Calculated properties

Within MACE-MPA-0 (machine-learned potential), tetragonal MnAg<sub>2</sub>AuS<sub>4</sub> [I-42m] (+1% biaxial strain in the (001) plane) (remark: doubtful: it relaxed to a cell whose proportions differ from the given one's by over 8%) is found to have a volume of 22.3 Å³/atom.
Sc3InO [Pmmm] was studied in MACE-MPA-0 (machine-learned potential), where its volume equals 18.3 Å³/atom.
Within rev-vdW-DF2, hexagonal Hf<sub>2</sub>S [P6<sub>3</sub>/mmc] (-0.75% biaxial strain in the (0001) plane) is found to have an energy difference ΔE with respect to the unstrained lattice of 1.585 meV/atom and a ⟨σ<sub>∥</sub>⟩ (tension positive) of -1.665 GPa.
Within LDA, cubic Cr<sub>3</sub>Al [Pm-3n] (on the lattice of Cr3Si) is found to have a net magnetic moment μ of 0.00 μB per atom.
Within r²SCAN, monoclinic K<sub>2</sub>ThSnS<sub>4</sub> [P2/m] is found to have an average K-site bond length (6 nearest neighbors) of 3.238 Å.
Within LDA, In6P3As2Sb [P3m1] is found to have a formation enthalpy of -0.17 eV atom⁻¹.
pyrite-type RuS<sub>2</sub> [Pa-3] (at 6 GPa) was studied in LDA, where its volume equals 13.9 Å³/atom. When RuS2 (Pa-3) at ambient pressure is measured, the volume is 14.72 Å³/atom (diffraction).
Within MACE-MPA-0 (machine-learned potential), orthorhombic TaRu<sub>3</sub>RhAl<sub>3</sub> [Amm2] is found to have a lowest zone-center optical phonon frequency (negative if imaginary) of 117.0 cm^-1.
Within PBEsol+U, rhombohedral Sc<sub>2</sub>B [R-3m] (on the lattice of Y2B) is found to have a density of states within about 0.2 eV of the Fermi energy of 1.028 states/eV per atom and a Fermi velocity averaged over the Fermi surface of 1.969 10⁵ m/s.
orthorhombic Hf<sub>2</sub>SnVO<sub>8</sub> [Cmm2] was studied in LAK, where its maximum local spin moment equals 1.003 μB.
Within r²SCAN-L, CuSiO3 [Pmma] (remark: not the ground state) is found to have a net magnetic moment μ of 0.20 μB per atom.
Within r²SCAN, monoclinic BaSrTiSe<sub>4</sub> [P2<sub>1</sub>/m] is found to have a volume of 30.7 Å³/atom.
Cr3Si-type Nb<sub>3</sub>Rh was studied in HSE (remark: doubtful: it includes the strain energy of another functional's geometry), where its formation enthalpy equals -0.41 eV atom⁻¹.
tetragonal ZrWMo<sub>2</sub>Si<sub>8</sub> [P4/mmm] was studied in PET-OMat-S (machine-learned potential), where its lowest zone-center optical phonon frequency (negative if imaginary) equals 93.30 cm^-1.
Within r²SCAN, Rh2PdZn3 [P4/mmm] (+1% biaxial strain in the (100) plane) is found to have a lattice constant c of 9.067 Å, a theoretical density of 10.35 g cm⁻³, an average nearest-neighbor distance ⟨d<sub>NN</sub>⟩ of 2.589 Å, a shortest center-to-vertex distance in the Pd coordination polyhedron of 2.640 Å, a first-shell Pd bond distance (max.) of 2.640 Å and a relative change in the (100) interplanar spacing of -1.179 %.
trigonal In<sub>3</sub>NPAs [P3m1] was studied in rMS-RPBEl, where its volume equals 23.6 Å³/atom.
Within HSE, tetragonal Mg<sub>3</sub>TaPd<sub>4</sub> [P4/mmm] is found to have a volume of 15.8 Å³/atom.
Within MACE-MPA-0 (machine-learned potential), cubic HfRuCoGa [F-43m] is found to have a VRH shear modulus G of 82.90 GPa, an isotropic Young's modulus in the Voigt–Reuss–Hill (VRH) scheme of 217.4 GPa, a C11 of 282.0 GPa, a C12 of 146.6 GPa, a C44 of 94.91 GPa and an isotropic Poisson ratio (VRH) of 0.311.
orthorhombic WAlO<sub>4</sub> [Cmmm] was studied in GGA-PBEsol, where its volume equals 9.9 Å³/atom. As measured, WAlO4 (C2/m) has a volume of 9.78 Å³/atom (diffraction).
Within PET-OMAD-S (machine-learned potential), orthorhombic InGa<sub>2</sub>NAs<sub>2</sub> [Imm2] (+3.38% shear strain between [100] and [001]) (remark: without LO-TO splitting) is found to have a maximum zone-center phonon frequency (no LO-TO splitting) of 436 cm^-1.
Within GGA-PBEsol, hexagonal Zr<sub>6</sub>GaAl [P-6m2] is found to have a bulk modulus K of 107 GPa.
Within rSCAN, cubic NaBaAlH<sub>6</sub> [F-43m] is found to have a computed band gap of 3.27 eV.
cubic Fr<sub>2</sub>AgAsCl<sub>6</sub> [Fm-3m] (-1.2% biaxial strain in the (001) plane) was studied in r²SCAN, where its lowest zone-center optical phonon frequency (negative if imaginary) equals 41.31 cm^-1, its average high-frequency dielectric constant equals 4.571, its orientationally averaged refractive index in the long-wavelength limit equals 2.138 and its optical anisotropy Δn (n<sub>e</sub> − n<sub>o</sub>) equals -0.047.
Ta4NbCN4 [P3m1] was studied in r²SCAN, where its volume equals 10.9 Å³/atom.
rhombohedral CoFe [R-3m] was studied in PBEsol+SOC, where its net magnetic moment μ equals 2.21 μB per atom. In the lab, CoFe (CuZn type, Pm-3m) shows a saturation moment per atom of 2.35 μB (0 K, ordered state).
Within HSE, K4SSe [C2/m] (remark: doubtful: it includes the strain energy of another functional's geometry) is found to have a formation enthalpy of -1.00 eV atom⁻¹.
Within AM05, YSeF [P63/mmc] is found to have a volume of 17.9 Å³/atom. In experiments on YSeF (Pnma), the volume is 21.28 Å³/atom (diffraction).
Cs2VI3F [Immm] was studied in r²SCAN, where its computed band gap equals 1.07 eV.
Within HSE, RuPt [P4/mmm] is found to have a lowest zone-center optical phonon frequency (negative if imaginary) of 163.1 cm^-1.
tetragonal CsLiZnO<sub>2</sub> [I-4m2] was studied in HSE (remark: doubtful: it includes the strain energy of another functional's geometry), where its formation enthalpy equals -1.56 eV atom⁻¹.
tetragonal AgCu<sub>2</sub>AsTe<sub>4</sub> [I-42m] (+1.6% biaxial strain in the (001) plane, other dimensions held) was studied in MS0, where its density of states within about 0.2 eV of the Fermi energy equals 0.243 states/eV per atom.
Within MACE-MPA-0 (machine-learned potential), Ge5S2SeTe2 [C2/m] (remark: without LO-TO splitting) is found to have a maximum zone-center phonon frequency (no LO-TO splitting) of 175 cm^-1.